Computed values

Cu2HgSiSeS3 (Cm) / r²SCAN / net magnetic moment 0.00 μB/atom
Hf4Zr3N8 (C2/m) / LDA / net magnetic moment 0.00 μB/atom
Pr3MgIn2 (P-3m1) / r²SCAN / volume 29.8 Å³/atom
YAgBi2 (P4/nmm), (111) slab / r2SCAN+rVV10 / work function 4.12 eV
Ti5TaC5 (Cm), slab: large / RPBE / adsorption energy of H by RPBE -0.92 eV / adsorption energy of N by RPBE -2.57 eV / adsorption energy of H less that of N by RPBE 1.644 eV
cobalt antimony sulfide (P213) / HSE / calculated least direct gap 1.58 eV / calculated band gap with spin-orbit coupling 1.33 eV; vs lab value: CoSbS (Pbca): band gap = 0.62 eV (single crystal, 10 K, absorption edge in optical conductivity), band gap = 0.69 eV (polycrystal, Arrhenius slope of the intrinsic resistivity above 700 K)
Cu8Zn16Al8TeS31 (Cm) / B3LYP / volume 20.4 Å³/atom
Pb3(BO3)2 (C2/m), (001) surface / r²SCAN / ionization energy 5.43 eV